Task: estimate the PBE+U result for V₃CoLiO₈ in C2/m.
Answer: highest spin magnetic moment among all atomic sites 2.680 Bohr magnetons

Q: What does PBEsol give for GaCuOSe in R3m (under 6 GPa)?
A: The ΔV/V_0 is -5.769 %.

Q: What does HSE06 give for ScCu2InO4 in P-3m1 (+2% uniaxial strain along [1-100])?
A: The calculated E_g^dir is 2.820 eV.

Task: estimate the PBE0@PBE result for monoclinic ZrO₂.
Answer: calculated bandgap 6.32 eV
Experimentally, it has a band gap of 5.5 eV.

Task: estimate the PBE result for CrCuOS in Pm.
Answer: highest spin magnetic moment among all atomic sites 3.001 Bohr magnetons

Task: estimate the r2SCAN result for InGaS3 in R3c.
Answer: conduction-band effective mass 0.10 m_e

Q: What does r2SCAN give for PbZrCl6 in Pmma (remark: doubtful: it includes the strain energy of another functional's geometry)?
A: The ΔE_f is -1.50 eV per atom.

Q: What does PBEsol give for PtNa₂H₄ in I4/mmm?
A: The density is 4.572 g/cm^3, the ⟨d_NN⟩ is 1.885 Å, the cell length a is 5.182 Å, the c-axis lattice parameter is 6.631 Å and the average nearest-neighbor distance at the 8-coordinate Na site is 2.478 Å.
As measured, it has a = 5.274, c = 6.788 Å (powder diffraction).

Task: estimate the PBE result for Ti₂SiO₆ in C2.
Answer: volume per atom 17.1 Å^3/atom

Task: estimate the PET-OMAD-S (machine-learned potential) result for β-Sn in I4₁/amd (-0.8% uniaxial deformation along [110]).
Answer: lowest optical phonon frequency at Γ (imaginary shown as negative) 40.45 cm-1

Q: What does non-SCC DFTB+LJ (tight binding) give for a sheet of MoS2 (+1.2% biaxial strain in its plane)?
A: The calculated bandgap is 0.99 eV.

Q: What does PBEsol give for wurtzite GaP (+1.6% uniaxial deformation along [112̄0]) (remark: without LO-TO splitting)?
A: The highest Γ-point phonon frequency is 364 cm-1.
In the lab, unstrained GaP (zinc blende, F-43m) shows a highest zone-centre phonon of 367.3 cm⁻¹ (300 K, Raman scattering).

Task: estimate the Stillinger-Weber (force field) result for Zn₅HgS₅Te in P3m1.
Answer: lowest optical phonon frequency at Γ (imaginary shown as negative) 29.15 cm-1

Task: estimate the r2SCAN+rVV10 result for Ag₂F in P3̄m1.
Answer: near-Fermi-level density of states (DOS, window half-width ≈ 0.2 eV) 0.111 states/eV per atom

Q: What does r2SCAN give for LaYMn2O6 in P-3m1?
A: The total magnetic moment per atom is 0.80 μB per atom.

Q: What does PBE give for TiO2 in P6422?
A: The ΔE_f is -3.01 eV per atom.
When TiO2 (rutile, P42/mnm) is measured, the formation enthalpy is -945 kJ/mol (298 K).

Q: What does MACE-MPA-0 (machine-learned potential) give for IrPtSi in F4̄3m (remark: without LO-TO splitting)?
A: The highest Γ-point phonon frequency is 183 cm-1.

Task: estimate the LDA result for CrAgSeTe in R3m.
Answer: total magnetic moment per atom 0.75 μB per atom

Q: What does revPBE give for TiSi in Cmmm (+1% uniaxial deformation along [001])?
A: The near-Fermi-level density of states (DOS, window half-width ≈ 0.2 eV) is 0.558 states/eV per atom and the average band velocity magnitude at E_F is 4.712 10⁵ m/s.

Q: What does PBEsol give for Fe3Au in Pm-3m?
A: The bulk modulus B_0 is 203 GPa.

Q: What does LDA give for ZrPbS4 in P3m1 (remark: doubtful: the gap is so narrow that the bands may be inverted)?
A: The direction-averaged hole mass m_h (harmonic mean) is 0.783 m_e.

Task: estimate the PET-OMAD-S (machine-learned potential) result for Al₃YC₃ in P6₃/mmc.
Answer: ΔE_f -0.33 eV per atom

Task: estimate the LDA result for TiGeC₂ in P6₃mc.
Answer: volume per atom 12.2 Å^3/atom

Task: estimate the HSE06@PBE result for GeSn2N4 in I-42d (at 4 GPa).
Answer: calculated E_g^dir 1.705 eV

Task: estimate the MACE-MPA-0+D3(BJ) (machine-learned potential) result for Hg₂PbI₆ in R3m.
Answer: volume per atom 37.2 Å^3/atom

Q: What does PBEsol give for WSO₆ in P4mm?
A: The ΔE_f is -1.39 eV per atom.

Q: What does PET-OMAD-S (machine-learned potential) give for MoSeTe in P6̄m2 (remark: doubtful: it includes the strain energy of another functional's geometry)?
A: The ΔE_f is -0.45 eV per atom.

Task: estimate the HSE06@PBE result for Hf₂ZrBa₃O₉ in P4/mmm (-1.5% uniaxial deformation along [001]).
Answer: calculated bandgap 5.21 eV

Task: estimate the Stillinger-Weber (force field) result for Hg6SSe5 in P3m1.
Answer: G_VRH 19.61 GPa, aggregate Young's modulus Y (VRH) 52.48 GPa, elastic modulus C11 81.87 GPa, elastic modulus C12 42.39 GPa, elastic modulus C13 38.20 GPa and elastic modulus C33 85.58 GPa

Task: estimate the GFN1-xTB (tight binding) result for HfTi5N6 in C2/m (-0.8% biaxial strain in the (010) plane).
Answer: volume per atom 9.2 Å^3/atom

Q: What does PBEsol give for Zr₄Hf₂CB₅ in P3m1 (uniaxially strained by -3% along [0001], zero transverse strain)?
A: The near-Fermi-level density of states (DOS, window half-width ≈ 0.4 eV) is 0.492 states/eV per atom, the energy relative to the unstrained structure is 11.61 meV/atom and the uniaxial tensile stress (negative in compression) is -8.592 GPa.

Task: estimate the PW91 result for GeSb₂S₄ in R3m (-1% uniaxial deformation along [0001]) (remark: doubtful: the gap is so narrow that the bands may be crossed or inverted).
Answer: calculated bandgap 0.13 eV